First-principles data

C$_{10}$H$_{10}$Au$_2$Cl$_2$N$_2$S$_2$ in P$\bar{1}$ by LDA (remark: doubtful) => mean electron effective mass 4.63 m_e
SnNbTiHf in P4mm by TASK => density of states within about 0.2 eV of the Fermi level 0.578 states/eV per atom, mean Fermi velocity 4.320 10⁵ m/s
GaCu$_3$ in Fm$\bar{3}$m by r2SCAN => volume 12.2 Å³/atom
AlRhCo$_2$ in P4/mmm by PBEsol => lowest optical phonon at the zone centre (negative if imaginary) 127.4 cm⁻¹
AlRu$_4$Ti$_5$ in P4/mmm by r2SCAN-L => density of states within about 0.2 eV of the Fermi level 0.521 states/eV per atom
ordered YAs$_{0.5}$Sb$_{0.5}$ in R$\bar{3}$m by HSE06 => calculated band gap 0.00 eV
Ru$_4$FeZr in F$\bar{4}$3m by SevenNet-0 (machine-learned potential) => shear modulus (Hill average) 11.85 GPa, Young's modulus (Hill average) 34.93 GPa, elastic constant C11 242.1 GPa, elastic constant C12 212.8 GPa, elastic constant C44 10.29 GPa, Poisson's ratio (Hill average) 0.474
Sn$_2$Ag$_6$Ca in P4/mmm by PBEsol => lowest optical phonon at the zone centre (negative if imaginary) 18.87 cm⁻¹
BiCa$_3$ClBr$_2$ in P4/mmm by DD-r2SCANH => calculated smallest direct gap 3.092 eV
BaSr3O3 in Imm2, +0.5% biaxial strain in the (001) plane by PBEsol => energy relative to the unstrained cell 0.110 meV/atom, mean in-plane stress, positive in tension 0.154 GPa
Ga$_2$Y$_2$Se in R$\bar{3}$m by PET-MAD-S 1.6 (machine-learned potential) => formation energy -1.34 eV/atom
Ga4AlP5 in I-4m2, at 1.5 GPa by r2SCAN => onset of strong absorption (10 per μm) 3.206 eV, reflectance at 589 nm 28.72 %, refractive index at 589 nm 3.309, extinction coefficient at 589 nm 0.005, extinction coefficient at 193 nm 3.110
CsNaPo in P4/nmm by PET-MAD-S 1.6 (machine-learned potential) => bulk modulus 13 GPa
SnIr$_7$ in Fm$\bar{3}$m, +2.4% axial strain in the [110] direction by r2SCAN => density of states within about 0.2 eV of the Fermi level 0.762 states/eV per atom, energy relative to the unstrained cell 11.24 meV/atom, uniaxial stress, positive in tension 9.891 GPa
Al3NP2 in P3m1 by rSCAN => volume 16.9 Å³/atom
AlCr$_2$ZrC$_2$ in P6$_3$/mmc by r2SCAN+rVV10 => volume 12.4 Å³/atom
HfCdCu$_2$Se$_2$Te$_2$ in Fmm2, same cell size and shape as Cu$_2$CdTiSe$_2$Te$_2$ by r2SCAN => mean distance to the nearest neighbour 2.490 Å, mean distance from the Hf site to its 4 nearest neighbours 2.612 Å
FeSeO in P2$_1$/c, +2.4% equibiaxial strain in (100) by HSE06 => volume 12.6 Å³/atom
TaV$_4$C$_5$ in I4/m by PBEsol+DMFT => largest lasting moment of a d shell in the paramagnet 0.162 μB, largest instantaneous moment of a d shell 1.738 μB, mass enhancement of the quasiparticles 1.193
Cd5MnPt6 in Immm by r2SCAN => formation energy -0.45 eV/atom
PtTiVSe$_6$ in P3m1, same cell size and shape as VSnPtSe$_6$ by r2SCAN+rVV10 => net magnetic moment 0.13 μB/atom
zinc-blende HgS, +2.4% axial strain in the [110] direction by PBEsol => calculated band gap 0.00 eV; vs measured: HgS (F-43m): optical gap 0.54 eV (film, absorption edge from transmission and reflection)
RuCoIr6 in P4/mmm by r2SCAN => volume 13.7 Å³/atom
Ga$_4$AuPt$_3$ in P4/mmm by PET-OMAD-S (machine-learned potential) (remark: doubtful: it relaxed to a cell whose proportions differ from the given one's by over 8%) => elastic constant C44 19.17 GPa, Poisson's ratio (Hill average) 0.449, longitudinal speed of sound in a polycrystal 3.472 km/s, transverse speed of sound in a polycrystal 1.059 km/s, elastic Debye temperature 145.0 K